Simulation summary

Within PET-OMAD-S+D3(BJ) (machine-learned potential), LaYO3 (P3m1) is found to have a volume of 15 Å3/atom.

Ti2NiCoCa6O12 (R32) was studied in PBEsol, where its volume equals 12 Å3/atom.

Al4PSbAs2 (I-4) was studied in MACE-MPA-0 (machine-learned potential), where its volume equals 24 Å3/atom.

Ga2S3 (gallium(III) sulfide) (R-3c) was studied in LDA, where its volume equals 18 Å3/atom. In experiments on Ga2S3 (Cc), the volume is 21.34 Å³/atom (294 K, diffraction).

Within PET-OMat-S (machine-learned potential), SnGeSi4 (P-1) is found to have a volume of 23 Å3/atom.

Within rVV10, BiSbS3 (C2/m) is found to have a volume of 26 Å3/atom.

Within PBE+D3(BJ), MoReS4 (C2/m) is found to have a volume of 17 Å3/atom.

YAlO3 (yttrium orthoaluminate) (R-3c) was studied in LAK, where its volume equals 10 Å3/atom. Experiment gives YAlO3 (P63/mmc) a volume of 12.34 Å³/atom (diffraction).

ordered Sn0.5Ge0.5O2 (I41md) was studied in rigid-ion Morse (force field), where its volume equals 11 Å3/atom.

Within LDA, ordered In0.75Ga0.25Te0.375Se0.625 (Pm) is found to have a volume of 29 Å3/atom.

ZnSnN2 (P-6m2) was studied in PBEsol, where its volume equals 13 Å3/atom.

Within bond-order (force field), wurtzite CdTe (P63mc) is found to have a volume of 34 Å3/atom. In the lab, CdTe (F-43m) shows a volume of 34.01 Å³/atom (diffraction).

GaLaMg (P-62m) was studied in PBE, where its volume equals 26 Å3/atom. In the lab, GaLaMg (P-62m) shows a volume of 25.56 Å³/atom (diffraction).

ordered Al0.125Ga0.875N (F-43m) was studied in SevenNet-l3i5 (machine-learned potential), where its volume equals 12 Å3/atom.

Within PBEsol, Al3Li5Ca4 (P2/m) is found to have a volume of 23 Å3/atom.

CdMg2ZnSe2Te2 (Cmm2) was studied in PBE, where its volume equals 30 Å3/atom.